rock salt FNa (space group Fm-3m, No. 225) was studied in GGA-PBEsol, where its Γ-point frequency of the computational cell's topmost phonon branch equals 284.8 cm⁻¹.
Within GGA-PBEsol, CsCl-type RuSi is found to have a Γ-point frequency of the computational cell's topmost phonon branch of 326.0 cm⁻¹, a Poisson's ratio from the Hill-averaged bulk and shear moduli of 0.313, a longitudinal wave velocity of the polycrystalline aggregate of 7.062 km s⁻¹, an isotropic aggregate VS of 3.686 km s⁻¹ and a ΘD (elastic) of 531.4 K.
antifluorite Mg₂Sn (space group Fm-3m, No. 225) was studied in GGA-PBEsol, where its Γ-point frequency of the computational cell's topmost phonon branch equals 285.9 cm⁻¹.
As₂CaMg₂ (space group P-3m1, No. 164) was studied in GGA-PBEsol, where its Γ-point frequency of the computational cell's topmost phonon branch equals 277.7 cm⁻¹.
Cu3La2AlO6 (space group C2/m) was studied in SevenNet-l3i5 (machine-learned potential), where its Γ-point frequency of the computational cell's topmost phonon branch equals 670.4 cm⁻¹.
K3Na5S4 (space group P-43m) was studied in PET-OMAD-S (machine-learned potential), where its Γ-point frequency of the computational cell's topmost phonon branch equals 206.4 cm⁻¹.
ClF₃Sr₂ (space group Pn-3m, No. 224) was studied in DFT-LDA, where its Γ-point frequency of the computational cell's topmost phonon branch equals 327.8 cm⁻¹.
CaPb₃ (space group Pm-3m, No. 221) was studied in GGA-PBEsol, where its Γ-point frequency of the computational cell's topmost phonon branch equals 153.7 cm⁻¹.
Within GGA-PBEsol, AsSb₃Sn₄ (space group Pm-3m, No. 221) is found to have a Γ-point frequency of the computational cell's topmost phonon branch of 137.7 cm⁻¹.
OZn (space group F-43m, No. 216) was studied in GGA-PBEsol, where its Γ-point frequency of the computational cell's topmost phonon branch equals 529.1 cm⁻¹.
Within DFT-LDA, AlCu₃O₆Rh₂ (space group C2/m, No. 12) is found to have a Γ-point frequency of the computational cell's topmost phonon branch of 718.5 cm⁻¹ and an excess enthalpy over a mechanical mixture of R-3m CuRhO₂ and R-3m CuAlO₂ of 0.329 meV atom⁻¹.
ILi (space group Fm-3m, No. 225) was studied in GGA-PBEsol, where its Γ-point frequency of the computational cell's topmost phonon branch equals 172.7 cm⁻¹, its Poisson's ratio from the Hill-averaged bulk and shear moduli equals 0.228, its longitudinal wave velocity of the polycrystalline aggregate equals 3.140 km s⁻¹, its isotropic aggregate VS equals 1.863 km s⁻¹ and its ΘD (elastic) equals 208.1 K. When it is measured, the Poisson's ratio is 0.261 (rock salt, single crystal, 295 K, Hill average of single-crystal constants, ultrasonic pulse), the longitudinal speed of sound is 2.844 km/s (NaCl structure, polycrystal, derived from elastic constants and density, VRH average), the transverse speed of sound is 1.609 km/s (NaCl structure, polycrystal, derived from elastic constants and density, VRH average) and the Debye temperature is 200 K (from the low-temperature heat capacity).
L10 PdAu (space group P4/mmm) was studied in GGA-PBEsol, where its Γ-point frequency of the computational cell's topmost phonon branch equals 194.3 cm⁻¹ and its mixing enthalpy (reference states: Pd and Au, both in space group Fm-3m) equals -78.39 meV atom⁻¹.
Within GGA-PBEsol, Ag₃CuO₂ (space group R-3m, No. 166) is found to have a Γ-point frequency of the computational cell's topmost phonon branch of 661.1 cm⁻¹ and an excess enthalpy over a mechanical mixture of Pn-3m Cu₂O and Pn-3m Ag₂O of -18.62 meV atom⁻¹.
rhombohedral Sb (space group R-3m) was studied in r²SCAN+D3(BJ), where its Γ-point frequency of the computational cell's topmost phonon branch equals 154.5 cm⁻¹.
Ag (space group Fm-3m, No. 225) was studied in GGA-PBEsol, where its Γ-point frequency of the computational cell's topmost phonon branch equals 175.8 cm⁻¹, its Poisson's ratio from the Hill-averaged bulk and shear moduli equals 0.364, its longitudinal wave velocity of the polycrystalline aggregate equals 3.933 km s⁻¹, its isotropic aggregate VS equals 1.817 km s⁻¹ and its ΘD (elastic) equals 238.8 K. In the lab, it shows a Poisson's ratio of 0.37 (fcc, annealed), a longitudinal speed of sound of 3.6 km/s (isotropic), a transverse speed of sound of 1.61 km/s (isotropic) and a Debye temperature of 215 K (representative value).
Within GGA-PBEsol, AgCuO (space group Cmme, No. 67) is found to have a Γ-point frequency of the computational cell's topmost phonon branch of 681.6 cm⁻¹.
Within GGA-PBEsol, Zn2TeS (space group P-4m2) is found to have a Γ-point frequency of the computational cell's topmost phonon branch of 272.6 cm⁻¹ and an excess enthalpy over a mechanical mixture of F-43m ZnTe and F-43m ZnS of 63.08 meV atom⁻¹.
antifluorite Li₂S was studied in GGA-PBEsol, where its Γ-point frequency of the computational cell's topmost phonon branch equals 509.2 cm⁻¹.
Cl₂LiNa (space group P4/mmm, No. 123) was studied in GGA-PBEsol, where its Γ-point frequency of the computational cell's topmost phonon branch equals 249.4 cm⁻¹ and its excess enthalpy over a mechanical mixture of Fm-3m NaCl and Fm-3m LiCl equals 36.45 meV atom⁻¹.
As₄B₃Ga (space group P-43m, No. 215) was studied in GGA-PBEsol, where its Γ-point frequency of the computational cell's topmost phonon branch equals 637.8 cm⁻¹ and its excess enthalpy over a mechanical mixture of F-43m GaAs and F-43m BAs equals 184.1 meV atom⁻¹.
Within PET-OMAD-S (machine-learned potential), NiPt3Al4 (space group Im-3m) is found to have a Γ-point frequency of the computational cell's topmost phonon branch of 318.8 cm⁻¹ and an excess enthalpy over a mechanical mixture of Pm-3m NiAl and Pm-3m PtAl of 17.14 meV atom⁻¹.
Within GFN1-xTB (tight binding), CuAu-ordered AlAs₂Ga (space group P-4m2, No. 115) is found to have a Γ-point frequency of the computational cell's topmost phonon branch of 328.4 cm⁻¹.
Li₄SSe (space group P4/mmm, No. 123) was studied in GGA-PBEsol, where its Γ-point frequency of the computational cell's topmost phonon branch equals 494.6 cm⁻¹ and its excess enthalpy over a mechanical mixture of Fm-3m Li₂S and Fm-3m Li₂Se equals 6.413 meV atom⁻¹.
Within GGA-PBEsol, bcc Ta is found to have a Γ-point frequency of the computational cell's topmost phonon branch of 169.0 cm⁻¹, a Poisson's ratio from the Hill-averaged bulk and shear moduli of 0.353, a longitudinal wave velocity of the polycrystalline aggregate of 4.200 km s⁻¹, an isotropic aggregate VS of 2.004 km s⁻¹ and a ΘD (elastic) of 257.7 K. When it is measured, the Poisson's ratio is 0.342 (fiber), the longitudinal speed of sound is 4100 m/s (bcc), the transverse speed of sound is 2040 m/s, or 2.04 km/s (polycrystal) and the Debye temperature is 247 K (bcc, 0 K).
Within GGA-PBE, body-centered cubic Na is found to have a Γ-point frequency of the computational cell's topmost phonon branch of 116.3 cm⁻¹ and a Poisson's ratio from the Hill-averaged bulk and shear moduli of 0.344. Experimentally, it has a Poisson's ratio of 0.34.
zinc-blende BeS (space group F-43m) was studied in GGA-PBEsol, where its Γ-point frequency of the computational cell's topmost phonon branch equals 661.5 cm⁻¹.